Calculated properties

compound	symmetry	system	lab value	method	remark	result
TeO3 (tellurium trioxide)	R-3c	-	-	PBE	without LO-TO splitting	highest optical phonon frequency at Γ 764 cm-1
CoPd	P3m1	-	CoPd (phase not stated): ordered moment = 1.97 μB (for Co, neutron diffraction)	r2SCAN	-	DOS within ~0.2 eV of EF 0.796 states/eV per atom; DOS spin polarization near EF -66.82 %; max. atomic spin moment ms 2.183 μ_B
TiReS4	-	free-standing 2D crystal, biaxial in-plane strain ε = -0.75%	-	PBEsol+SOC	-	DOS within ~0.2 eV of EF 0.336 states/eV per atom
InNbO4 (indium niobate)	I-4m2	-	InNbO4 (P2/c): volume = 11.96 Å³/atom (diffraction)	PBEsol	-	atomic volume 13.9 Å3/atom
W2MoS4Se2	P3m1	uniaxial [0001] strain of -2%	-	HSE06@PBE	-	theoretical band gap 1.05 eV
Ru4GeSn3	R3	-	-	SevenNet-l3i5 (machine-learned potential)	without LO-TO splitting	highest optical phonon frequency at Γ 245 cm-1
NbVO4	I4_1md	-	-	PBEsol	-	density 5.338 g/cm^3; nearest-neighbor distance averaged over all atoms 1.949 Å; length of lattice vector a 6.625 Å; unit cell dimension c 5.892 Å; ⟨dNN⟩ (Nb site, 6-fold coordination) 1.998 Å
WMo3S5Se3	Cm	(100)-plane biaxial strain: +0.75%	-	PBE+D3(BJ)	-	length of lattice vector a 25.25 Å; cell length b 3.222 Å; unit cell dimension c 5.577 Å; density 6.520 g/cm^3; nearest-neighbor distance averaged over all atoms 2.437 Å; shortest center-to-vertex distance in the S coordination polyhedron 2.402 Å
SnGe2SiO8	C2/m	(001)-plane biaxial strain: +3%	-	LDA	-	conduction-band effective mass 0.25 m₀
Ge5SnN8	Pm	-	-	PET-MAD-S 1.6 (machine-learned potential)	-	GH 67.48 GPa; E_Hill 177.3 GPa
Rb2SnPbI6	P4/mmm	-	-	PET-MAD-S 1.6 (machine-learned potential)	-	atomic volume 49.2 Å3/atom
NaLiMg2Pd2H6	P-3m1	-	-	HSE06	-	theoretical band gap 0.00 eV
La2Y2Lu2O9	P3m1	-	-	LDA	doubtful	harmonic average of the effective mass of holes over crystal directions 5.303 m₀
Hg2Cd2S3Se	P3m1	-1% biaxial strain in the (11-20) plane	-	r2SCAN	-	length of lattice vector a 4.206 Å; unit cell dimension c 13.65 Å; density 6.291 g/cm^3; nearest-neighbor distance averaged over all atoms 2.566 Å; shortest center-to-vertex distance in the S coordination polyhedron 2.550 Å; distance from S to its farthest first-shell neighbor 2.576 Å
SnSiO4	Cmmm	-	-	r2SCAN+rVV10	-	atomic volume 9.8 Å3/atom
Co3Ni4Ag	P2/m	cell parameters taken from Co3Ni4Cu	-	WC	-	DOS within ~0.2 eV of EF 1.213 states/eV per atom; DOS spin polarization near EF -73.17 %; max. atomic spin moment ms 1.707 μ_B
willemite-II silicon nitride	-	-	-	BLYP	doubtful: it includes the strain energy of another functional's geometry	energy difference ΔE with respect to the P63/m phase 119.8 meV/atom
Cd2SSe	-	free-standing 2D crystal	-	HSE03	-	theoretical minimum vertical band gap 2.345 eV
InGa2AlP4	Cm	-	-	PBE	-	atomic volume 22.3 Å3/atom
Mo6PbS8	R-3	-3% biaxial strain in the (0001) plane	unstrained Mo6PbS8 (R-3): volume = 18.63 Å³/atom (diffraction)	PBEsol	-	atomic volume 17.4 Å3/atom
Ge2N2O	Cmc2_1	uniaxial [001] strain of -1%	-	MACE-MPA-0 (machine-learned potential)	-	strain energy per atom 0.843 meV/atom; tension-positive uniaxial stress -1.899 GPa
W2B (ditungsten boride)	I4/mcm	(001)-plane biaxial strain: -1%	-	PBE	-	DOS within ~0.2 eV of EF 0.559 states/eV per atom; strain energy per atom 4.138 meV/atom; mean in-plane stress (negative in compression) -5.457 GPa
SmRh2InBi	I4mm	-	-	PET-OMat-S (machine-learned potential)	-	elastic tensor component C44 14.74 GPa; Poisson's ratio νH in the Hill approximation 0.388; longitudinal wave velocity of the polycrystalline aggregate 2.980 km s⁻¹; shear sound speed (polycrystalline) 1.276 km s⁻¹; Debye temperature (elastic) 151.0 K
Ca2Pd2Ge	Fdd2	-	-	PBEsol	-	atomic volume 21.0 Å3/atom
fcc indium	-	-	-	PBE	-	DOS within ~0.2 eV of EF 0.439 states/eV per atom; avg. Fermi velocity vF 14.47 10⁵ m/s
TiW2Ta2	Cm	uniaxial [001] strain of -2.4%	-	EAM (force field)	-	atomic volume 16.8 Å3/atom
zinc-blende GaAs	F-43m	-	Poisson's ratio = 0.24, Knoop hardness = 750 kgf/mm² (50 g load), longitudinal speed of sound = 5.2 km/s (293 K), transverse speed of sound = 3.35 km/s (single crystal, 300 K, piezoelectrically active shear mode), Debye temperature = 344 K (zincblende, 300 K)	PBEsol+D3	-	Poisson's ratio νH in the Hill approximation 0.249; HV (empirical estimate) 6.457 GPa; longitudinal wave velocity of the polycrystalline aggregate 4.926 km s⁻¹; shear sound speed (polycrystalline) 2.848 km s⁻¹; Debye temperature (elastic) 332.0 K
Ge3SiO8	C2/m	uniaxial [001] strain of +2%	-	r2SCAN	-	atomic volume 9.0 Å3/atom
Mg2Zn3O5	I-4m2	+0.75% uniaxial strain along [001]	-	rigid-ion Morse (force field)	-	strain energy per atom 0.084 meV/atom; tension-positive uniaxial stress 0.312 GPa
TlNiGaF6	P-31c	-	-	PBE+U	-	length of lattice vector a 5.642 Å; unit cell dimension c 8.973 Å
LaLuAl2O6	I-42m	-	-	PBE+D4	doubtful: it includes the strain energy of another functional's geometry	enthalpy of formation -3.34 eV per atom
icosahedral boron arsenide (B6As)	-	-	band gap = 3.47 eV (0 K, photoluminescence at 8-294 K)	HSE06@PBE	-	theoretical band gap 3.38 eV